First-principles data

SrRu₂As₂ (I4/mmm), -1% [100] uniaxial strain / SevenNet-0 (machine-learned potential) / energy relative to the unstrained cell: 0.523 meV/atom / uniaxial stress, positive in tension: -0.843 GPa
chalcopyrite ZnSnAs2 (I-42d) / PET-MAD-S 1.6 (machine-learned potential) / lowest optical phonon at the zone centre (negative if imaginary): 71.63 cm⁻¹
In₃PAsSb (Cm), under biaxial strain of +2.25% in the (001) plane / DFT-PBE / energy relative to the unstrained cell: 7.375 meV/atom / mean in-plane stress, positive in tension: 1.662 GPa
SnGe₃Si₂N₈ (Pm), applied [010]–[001] shear of +4.5% / PW91 / computed band gap: 1.93 eV
SnSi3 (P3m1) / DFT-PBE / shear modulus (Hill average): 44.03 GPa / Young's modulus (Hill average): 108.6 GPa / elastic constant C11: 129.3 GPa / elastic constant C12: 40.63 GPa / elastic constant C13: 27.70 GPa / elastic constant C33: 162.0 GPa
PbGe₁₁ (P3m1) / PET-OMAD-S (machine-learned potential) / formation energy: 0.08 eV/atom
TaTiCrC (P-3m1) / DFT (LDA) / formation energy: -0.16 eV/atom
MoSSe, free-standing 2D crystal / DFT-PBEsol (remark: without LO-TO splitting) / highest zone-center phonon: 428 cm-1
Ba₂HfPbO₆ (P4/mmm), -1.2% [001] uniaxial strain / DFT-r2SCAN / mean transverse strain: 0.269 %
AgO₄I (I4̄2m) / PBE+D3(BJ) / volume: 16.1 Å³/atom [experiment: AgO4I (I41/a): volume = 14.51 Å³/atom (diffraction)]
tetragonal Bi₂Pd, -3.6% [110] uniaxial strain / r2SCAN+rVV10 / lowest optical phonon at the zone centre (negative if imaginary): 26.22 cm⁻¹
Li3Bi (P63/mmc), +0.8% uniaxial strain along [11-20] / PET-OMat-S (machine-learned potential) / energy relative to the unstrained cell: 0.247 meV/atom / uniaxial stress, positive in tension: 0.468 GPa
ScInAlN₃ (I4mm) / DFT-PBEsol / computed smallest direct gap: 0.897 eV
AlBAs₂ (P6̄m2) / PBE+D3(BJ) / lattice constant a: 3.440 Å / lattice constant c: 27.75 Å / density: 4.382 g/cm³ / mean distance to the nearest neighbour: 2.181 Å
LiZnB2 (P-6m2) / SevenNet-l3i5 (machine-learned potential) / elastic constant C11: -3718 GPa / elastic constant C12: 3853 GPa / elastic constant C13: 10.49 GPa / elastic constant C33: 453.9 GPa / elastic constant C44: -4.44 GPa
zinc-blende germanium carbide (F4̄3m), +3.6% [111] uniaxial strain / GW (G₀W₀@PBE) / computed band gap: 2.16 eV